formula  symmetry  system  method  remark  result  observed
Pb3ZnSe4  No. 166  at p = 6 GPa  PBE+D3  doubtful  N(E) within ~0.2 eV of E_F 0.029 states/eV per atom  -
corundum-type titanium sesquioxide  No. 167  -0.5% [11-20] uniaxial strain  DFT-PBE  doubtful: the cell may not be fully relaxed  c-axis length 14.05 Å; distance from oxygen to the closest atom in its first coordination shell 2.018 Å; maximum distance from O to its first-shell neighbors 2.081 Å; average lateral strain 0.183 %  unstrained Ti2O3 (R-3c): a = 5.126, c = 13.878 Å (diffraction)
WZ aluminium arsenide  -  -  PET-MAD-S 1.6 (machine-learned potential)  -  V/N 23.0 Å³ per atom  AlAs (F-43m): volume 22.67 Å³/atom (diffraction)
GeSi2N4  P21/m  +2% biaxial strain in the (001) plane  DFT-PBE  -  ΔE vs. the undeformed cell 10.93 meV per atom; mean in-plane stress σ_∥ (positive = tensile) 7.645 GPa  -
Sn3SiC2  P3m1  -  rev-vdW-DF2  -  mass density 5.928 g/cc; mean nearest-neighbour distance 2.184 Å; unit cell dimension a 3.310 Å; c-axis length 12.05 Å; mean distance between the Sn site and its first-shell neighbors 2.246 Å  -
LiAgTa2O6  No. 146  -  DFT-r2SCAN  doubtful: it includes the strain energy of another functional's geometry  E_form -2.54 eV per atom  -
NiCu  Pm-3m  -  DFT-PBEsol  -  V/N 10.8 Å³ per atom  -
BaTiO3 (barium titanium oxide)  No. 221  same cell size and shape as BaTaO3  DFT-PBEsol  -  Poisson's ratio (Hill) 0.206; polycrystalline P-wave velocity 6.592 km/s; transverse wave speed c_T in a polycrystalline solid 4.013 km/s; θ_D^el 554.1 K  unstrained BaTiO3 (P4mm): Poisson's ratio 0.3 (ceramic, poled, 5.55 g/cm3), longitudinal speed of sound 5.47 km/s (thickness mode of piezoelectric plate), transverse speed of sound 2.9 km/s
Sc2MnSiN4  P-6m2  -  DFT-PBE  -  magnetization M 0.53 Bohr magnetons per atom  -
GaAlBN3  No. 8  at p = 8 GPa  r2SCAN+D3(BJ)  -  unit cell dimension a 10.32 Å; b-axis lattice constant 2.786 Å; c-axis length 8.551 Å; mass density 4.652 g/cc; mean nearest-neighbour distance 1.689 Å; distance from nitrogen to the closest atom in its first coordination shell 1.472 Å  -
W3GeO8  No. 47  -  DFT-r2SCAN  -  V/N 10.8 Å³ per atom  -
Cu2Nb4O11  No. 12  -  SevenNet-0+D3(BJ) (machine-learned potential)  -  V/N 14.1 Å³ per atom  -
ScGaN2  P4/mmm  on the lattice of ScInN2  DFT-PBE  -  incompressibility 96 GPa  -
Al4ZrC4  No. 164  [11-20]–[0001] shear strain: +1.5%  DFT-r2SCAN  -  mean nearest-neighbour distance 2.037 Å; distance from carbon to the closest atom in its first coordination shell 1.916 Å; maximum distance from C to its first-shell neighbors 2.391 Å  -
PdTe2  P-3m1  at 8 GPa  TPSS  -  V/N 22.5 Å³ per atom  PdTe2 (P-3m1) at ambient pressure: volume 23.90 Å³/atom (113 K, diffraction)
Mg5Zn2O7  Immm  -  rSCAN  -  m_h* (harmonic average over directions) 1.592 m₀  -
Hf2ZrGeO8  R3m  -  DFT-PBE  -  V/N 10.7 Å³ per atom  -
GaAl2P3  No. 119  (100)-plane biaxial strain: +2%  rSCAN  -  V/N 21.1 Å³ per atom  -
Mn2AsCl  No. 99  (001)-plane biaxial strain: +2.4%  PBEsol+SOC  doubtful  N(E) within ~0.4 eV of E_F 0.282 states/eV per atom  -
FeCo2NiGe8  P4/mmm  at 4 GPa  DFT-r2SCAN  doubtful  N(E) within ~0.4 eV of E_F 0.453 states/eV per atom  -
CrReS6  No. 83  -  DFT-PBE  -  calculated energy gap 0.00 eV  -
ordered Cs0.5Li1.5S  No. 164  (0001)-plane biaxial strain: -2%  DFT-PBE  -  V/N 33.0 Å³ per atom  -
Co3HgC  No. 221  -  revPBE  -  N(E) within ~0.2 eV of E_F 1.131 states/eV per atom; spin polarization near the Fermi level -48.21 %; largest local spin magnetic moment μ_spin 0.506 μB  -
ordered Ge0.25Si0.75O2  No. 71  [010]–[100] shear strain: +6.75%  LDA (VWN)  -  calculated minimum vertical band gap 3.736 eV  -